CuCr2S4 (space group Fd-3m) / r2SCAN meta-GGA / volume 17 Å³/atom; vs lab value: volume 16.88 Å³/atom (diffraction)
KTeF7 (space group Cmcm) / r2SCAN meta-GGA / volume 18 Å³/atom
LiThIrSn (space group F-43m) / r2SCAN meta-GGA / volume 22 Å³/atom
ScTh2PS4 (space group Pmc21) / r2SCAN meta-GGA / volume 22 Å³/atom
RbAuSe (space group Cmcm) / r²SCAN+rVV10 / volume 31 Å³/atom; vs lab value: volume 31.76 Å³/atom (diffraction)
SbTeI (space group C2/m) / r²SCAN+D3 / volume 36 Å³/atom; vs lab value: volume 34.63 Å³/atom (diffraction)
Mg3Cd3Se2S4 (space group P-4m2) / r²SCAN+rVV10 / volume 25 Å³/atom
UNiGe (space group Pnma) / DFT (PBEsol) / volume 16 Å³/atom